InAl$_{2}$N$_{3}$ (P3m1, #156), (11$\bar{2}$0)-oriented surface, 9.8 Å thick film by HSE06@PBE → calculated band gap 2.16 eV
Pb$_{3}$Sn$_{2}$Se$_{2}$S$_{3}$ (C2/m, #12) by DFT-HSE06 → calculated band gap 0.41 eV
alpha-anhydrous cadmium sulfate, (100)-oriented surface, 9.8 Å thick film by HSE06@PBE → calculated band gap 4.86 eV
MnCo$_{2}$Si, (110)-oriented slab, ~8 Å thick, outermost Co replaced by Fe by DFT-PBEsol → calculated band gap 0.00 eV
Mg2SiGeO6 (P1) by TPSS → calculated band gap 0.65 eV
Al$_{3}$BN$_{4}$, two-dimensional structure by LAK → calculated band gap 3.29 eV
M'-YTaO4 (P2/c), (010) surface, 11.1 Å film by DFT-PBE → calculated band gap 4.10 eV [experiment: YTaO4 (P2/c): optical gap = 5.1 eV (at an unstated temperature, from absorption and luminescence, on a powder)]
In (I4/mmm), (101) surface, 12.9 Å film by DFT-PBEsol → calculated band gap 0.00 eV [experiment: bulk In (I4/mmm): band gap = 0 eV (a metal, no gap)]
rock-salt barium monosulfide (Fm$\bar{3}$m, #225), (110)-oriented surface, 20.2 Å thick film by DFT-HSE06 → calculated band gap 2.54 eV [experiment: bulk BaS (Fm-3m): band gap = 3.88 eV]
PbSiAsSb (R3m, #160), two-dimensional structure, 1L by HSE06@PBE → calculated band gap 1.00 eV
AlN, (110) film, about 11 Å thick, with Sc for the outermost Al by DFT-PBE → calculated band gap 1.67 eV
spinel cadmium indium oxide (Fd$\bar{3}$m, #227) by PBE0@PBE → calculated band gap 2.97 eV
hexagonal diamond elemental silicon, (0001)-oriented surface, 9.5-Å-thick slab passivated with hydrogen by WC → calculated band gap 0.79 eV [experiment: bulk Si (4-layer polytype, P63/mmc): band gap = 1.2 eV (optical transmission)]
magnesium tin nitride (MgSnN$_{2}$) (R3m, #160), (11$\bar{2}$0)-oriented surface, 3.4 Å thick film by r2SCAN+D3(BJ) → calculated band gap 1.46 eV [experiment: bulk MgSnN2 (alloy, Fm-3m): band gap = 2.3 eV]
dipotassium sodium aluminum hexafluoride (K$_{2}$NaAlF$_{6}$) (Fm$\bar{3}$m, #225), (110)-oriented surface, 11.5 Å thick film by DFT-r2SCAN → calculated band gap 6.43 eV
η-MgZn$_{2}$, (10$\bar{1}$0)-oriented surface, 4.5 Å thick film by DFT-PBEsol → calculated band gap 0.00 eV [experiment: bulk MgZn2 (P63/mmc): band gap = 0 eV (metallic, no gap)]